First-principles data

* cubic SrTiO3 (Pm-3m), -3% uniaxial strain along [001]: PBEsol calculated bandgap energy 1.77 eV; vs experiment: unstrained SrTiO3 (Pm-3m): band gap 3.2 eV (bulk)
* NbTaCs2O6 (Pmm2, orthorhombic): PBE static εr 27.8
* Nb2WIrO8 (Cmm2): PET-OMat-S (machine-learned potential) (remark: without LO-TO splitting) highest-frequency Γ mode without LO–TO splitting 720 1/cm
* NiMn2 (I4/mmm, tetragonal): MEAM (force field) (remark: not the ground state; without LO-TO splitting) highest-frequency Γ mode without LO–TO splitting 247 1/cm
* iron palladium (Pm-3m, cubic): PBEsol (remark: not the ground state) atomic volume 13.6 Å3/atom
* WNi (P4/mmm), +0.8% biaxial strain in the (001) plane: PBEsol lowest zone-center optical phonon frequency (negative if imaginary) 173.4 1/cm
* β-silicon nitride (P6_3/m, hexagonal), initial space group P63/m: r2SCAN static εr 7.7; vs experiment: static permittivity 7.9 (ceramic, hot-pressed, at 10 GHz)
* ZnRhY2 (P4/mmm, tetragonal): WC Voigt–Reuss–Hill shear modulus 33.36 GPa, modulus of elasticity (Hill average) 88.93 GPa, elastic constant C11 124.3 GPa, elastic constant C12 81.71 GPa, elastic constant C13 67.31 GPa, elastic constant C33 119.3 GPa
* Hg2AsI (P3m1, trigonal): PBEsol atomic volume 29.0 Å3/atom
* demicheleite-(Cl) (bismuth sulfide chloride), uniaxial strain ε = -1.5% along [010]: CHGNet 0.3.0+D3(BJ) (machine-learned potential) (remark: doubtful: it relaxed to a cell whose proportions differ from the given one's by over 8%) atomic volume 23.5 Å3/atom; vs experiment: unstrained BiSCl (Pnma): volume 25.79 Å³/atom (diffraction)
* IrLaPb2O6 (R-3, rhombohedral): MACE-MPA-0 (machine-learned potential) bulk modulus B 80 GPa
* SnSi5C6 (R3), -0.8% biaxial strain in the (0001) plane: PBE+D3(BJ) calculated bandgap energy 2.45 eV
* WSSe (P-3m1), P-3m1 order with 14% unlike pairs: PBE+D3(BJ) heat of formation -0.74 eV atom⁻¹
* TaGaCGe (P3m1, trigonal), at p = 1.5 GPa: PBEsol lattice parameter along the a axis 3.146 angstrom, density ρ 8.764 g/cc, mean NN distance 2.171 angstrom
* boron nitride (Fmm2, orthorhombic), +2.4% biaxial strain in (010), no Poisson relaxation: rev-vdW-DF2 elastic strain energy 32.21 meV per atom, mean in-plane stress σ∥ (positive = tensile) 23.04 GPa
* α-quartz SiO2 (P3221), +3% uniaxial strain along [1-100]: rigid-ion Morse (force field) atomic volume 12.9 Å3/atom; vs experiment: unstrained SiO2 (P3221): volume 12.58 Å³/atom (298 K, diffraction)
* MnKP2S7 (C2, monoclinic): HSE06 maximum spin magnetic moment on a single atom 3.829 Bohr magnetons
* C14 Laves phase Fe2Nb (P63/mmc): PBEsol (remark: doubtful: the average over energy may be far from the value at the Fermi level itself, and can even change the other way) spin polarization near EF 0.97 %
* indium(III) phosphide: SevenNet-0 (machine-learned potential) bulk modulus B 58 GPa; vs experiment: bulk modulus 71.1 GPa (zincblende, single crystal, 300 K, from measured elastic constants, ultrasonic wave velocities)
* SnSi7 (Amm2, orthorhombic), (001) in-plane biaxial strain of -2%: LAK calculated smallest direct gap 0.837 eV
* Cs2PbO3 (Cmcm), +3% biaxial strain in the (001) plane: PBEsol distance from lead to the furthest atom in its first coordination sphere 2.198 angstrom, ε⊥ (normal to the (001) plane) -1.292 %
* CrNbTa2N4 (P3m1, trigonal): PBE magnetization M 0.15 Bohr magnetons per atom
* pyrochlore gadolinium stannate, (001) in-plane biaxial strain of -3%: PET-OMat-S (machine-learned potential) atomic volume 12.9 Å3/atom
* TlSr (Pm-3m, cubic), (001) in-plane biaxial strain of +2.4%: r2SCAN (remark: doubtful) elastic strain energy 6.843 meV per atom
* TiVPbS6, sheet: PBEsol mean NN distance 2.353 angstrom, out-of-plane distance between the outermost atoms 3.298 angstrom, lattice parameter along the a axis 3.350 angstrom, b lattice parameter 19.04 angstrom, average Pb-site bond length (6 nearest neighbors) 2.812 angstrom
* SnSi2O6 (C222, orthorhombic), +2% [010] uniaxial strain, lateral dimensions fixed: LDA mean NN distance 1.639 angstrom, shortest O nearest-neighbour distance 1.601 angstrom, distance from oxygen to the furthest atom in its first coordination sphere 1.608 angstrom
* Al2GaInO6 (Cm, monoclinic), +1.5% [001] uniaxial strain, lateral dimensions fixed: LDA electron band mass 0.29 m₀
* MoSeTe, two-dimensional crystal, +3% in-plane biaxial strain: PBEsol (remark: doubtful) IP 5.54 eV
* spinel Co2TiO4 (Fd-3m): LDA (remark: doubtful) heat of formation -1.88 eV atom⁻¹; vs experiment: formation enthalpy -2.1428 eV/atom (298 K)
* beta1-ZnNi, uniaxial strain ε = +0.5% along [110]: optB88-vdW calculated bandgap energy 0.00 eV
* AlTl (Cmmm, orthorhombic): PBEsol density ρ 8.288 g/cc, mean NN distance 3.053 angstrom, lattice parameter along the a axis 3.362 angstrom, b lattice parameter 5.411 angstrom, unit-cell edge length c 5.097 angstrom, average Tl-site bond length (10 nearest neighbors) 3.167 angstrom
* VC (Fm-3m), on the lattice of TiC: AM05 (remark: without LO-TO splitting) highest-frequency Γ mode without LO–TO splitting 434 1/cm